Task: estimate the HSE06 result for RuO2 (Pa-3).
Answer: calculated smallest direct band-gap energy Eg,dir 1.42 eV

Task: estimate the HSE06 result for monoclinic As1 H1 K4 (C2/c).
Answer: calculated smallest direct band-gap energy Eg,dir 1.20 eV and calculated electronic band gap Eg with SOC included 1.10 eV

Experiment gives Bi1 Cr1 O3 (C2/c) a band gap of 2.7 eV (approximate value).
Task: estimate the HSE06 result for monoclinic Bi1 Cr1 O3 (P21/c).
Answer: calculated smallest direct band-gap energy Eg,dir 2.92 eV and calculated electronic band gap Eg with SOC included 2.66 eV

Q: What does GW (G0W0@r²SCAN) give for trigonal In2 O9 Sc4 (P-3c1)?
A: The calculated smallest direct band-gap energy Eg,dir is 5.85 eV, the quasiparticle weight at the valence band maximum is 0.77, the quasiparticle residue at the bottom of the conduction band is 0.83, the calculated electronic band gap Eg with SOC included is 5.85 eV and the calculated direct band gap with SOC is 5.85 eV.

Task: estimate the HSE06 result for tetragonal Ba4 S5 Sn1 (I4).
Answer: calculated smallest direct band-gap energy Eg,dir 2.94 eV, calculated electronic band gap Eg with SOC included 2.53 eV and calculated direct band gap with SOC 2.94 eV

Task: estimate the HSE06 result for triclinic O2 Pb1 Rb1 (P-1).
Answer: calculated smallest direct band-gap energy Eg,dir 2.90 eV, calculated electronic band gap Eg with SOC included 2.74 eV and calculated direct band gap with SOC 2.91 eV

Task: estimate the HSE06 result for triclinic Bi6 Ga1 Nb3 O18 (P1).
Answer: calculated smallest direct band-gap energy Eg,dir 3.82 eV, calculated electronic band gap Eg with SOC included 3.61 eV and calculated direct band gap with SOC 3.78 eV

Task: estimate the HSE06 result for NaZnScCl6 (P-31c).
Answer: calculated smallest direct band-gap energy Eg,dir 5.33 eV and calculated electronic band gap Eg with SOC included 5.31 eV

Q: What does r²SCAN+rVV10 give for NaSr3Br7 (Cmcm)?
A: The calculated smallest direct band-gap energy Eg,dir is 4.34 eV.

Q: What does HSE06 give for Cd4Be3Si3O12Se (P-43n)?
A: The calculated smallest direct band-gap energy Eg,dir is 4.44 eV and the calculated electronic band gap Eg with SOC included is 4.39 eV.

Task: estimate the r²SCAN+rVV10 result for orthorhombic Ba3 Pu1 Se7 (Imm2).
Answer: calculated smallest direct band-gap energy Eg,dir 0.60 eV and calculated electronic band gap Eg with SOC included 0.58 eV

Task: estimate the HSE06 result for rhombohedral Bi1 Fr1 O8 Se2 (R-3).
Answer: calculated smallest direct band-gap energy Eg,dir 4.82 eV, calculated electronic band gap Eg with SOC included 4.27 eV and calculated direct band gap with SOC 4.30 eV

Q: What does HSE06 give for LiCuTe (P4/nmm)?
A: The calculated smallest direct band-gap energy Eg,dir is 2.25 eV, the calculated electronic band gap Eg with SOC included is 1.82 eV and the calculated direct band gap with SOC is 2.02 eV.

Q: What does HSE06 give for ramanite-(Cs) (CsB5O6(OH)4·2H2O)?
A: The calculated smallest direct band-gap energy Eg,dir is 7.63 eV and the calculated electronic band gap Eg with SOC included is 7.63 eV.

Experimentally, Ag0.5Ga0.5Ge0.5Se2 (alloy, I-42d) has a band gap of 2.01 eV (UV-Vis diffuse reflectance). Experimentally, Ag1 Ga1 Ge1 Se4 (tetragonal) has a band gap of 2.27 eV.
Q: What does HSE06 give for tetragonal Ag1 Ga1 Ge1 Se4 (I-4)?
A: The calculated smallest direct band-gap energy Eg,dir is 2.29 eV and the calculated electronic band gap Eg with SOC included is 2.24 eV.

Q: What does HSE06 give for rhombohedral Nb1 O24 P6 Ti3 V2 (R3)?
A: The calculated smallest direct band-gap energy Eg,dir is 1.28 eV.